Calculated properties

Calculations on CaLiSeF (space group P4/nmm) (in the unit cell of SrLiSeF) with r2SCAN-L yield a calculated band gap of 3.28 eV.

With AM05, we obtain for PbCdZnSe$_{3}$ (lead cadmium zinc selenide) (space group P3m1) a calculated band gap of 1.18 eV.

Measurements on YOs3B2 (orthorhombic) find a band gap of 0 eV (a metal, no gap). With PBEsol, we obtain for YOs3B2 (space group P6/mmm) a calculated band gap of 0.00 eV.

With SCAN+rVV10, we obtain for Ti2Nb2Cr6CoNi (space group P2/m) a density of electronic states g(E) within roughly 0.4 eV on either side of the Fermi level of 1.196 states/eV per atom.

With rev-vdW-DF2, we obtain for Al2Se5 (space group C2/m) (at 4.5 GPa) a CBM effective mass of 0.22 m0.

With r2SCAN+rVV10, we obtain for CdSiS (space group P3m1) a second-order elastic constant C$_{11}$ of 103.5 GPa, a second-order elastic constant C$_{12}$ of 10.41 GPa, a second-order elastic constant C$_{13}$ of 6.55 GPa, a second-order elastic constant C$_{33}$ of 35.42 GPa and a second-order elastic constant C$_{44}$ of -2.82 GPa.

Experiment gives MnC2N2S2 (C2/m) a band gap of 4.2 eV (powder, diffuse reflectance). Calculations on MnC2N2S2 (space group C2/m) (spin-parallel state) with HSE06+D3(BJ) yield a calculated band gap of 3.26 eV.

Calculations on ThCuNO (space group P4/nmm) with PBEsol yield a calculated E$_{g}$ (direct) of 0.421 eV.

With r2SCAN-L, we obtain for ordered HgGeSb$_{1.5}$P$_{0.5}$ (space group C2) (remark: doubtful: it includes the strain energy of another functional's geometry) a formation energy per atom of 0.12 eV per atom.

Calculations on Na$_{2}$MnSnO$_{4}$ (sodium manganese tin oxide) (space group P2/m) (collinear AFM, moments changing sign from one (001) plane to the next) with PBEsol yield a largest on-site spin moment of 4.372 μ_B and an energy difference ΔE with respect to the ferromagnetically initialised state of -0.79 meV per Mn atom.

Calculations on Rb$_{2}$PdHg$_{2}$Cl$_{8}$ (rubidium palladium mercury chloride) (space group C2/m) with SCAN+rVV10 (remark: doubtful) yield a hole effective mass (harmonic mean over directions) of 6.192 m0.

With r²SCAN, we obtain for BaVS3 (space group Pm-3m) (at 4 GPa) a density of electronic states g(E) within roughly 0.2 eV on either side of the Fermi level of 0.600 states/eV per atom and a spin polarization near E$_{F}$ of 77.64 %.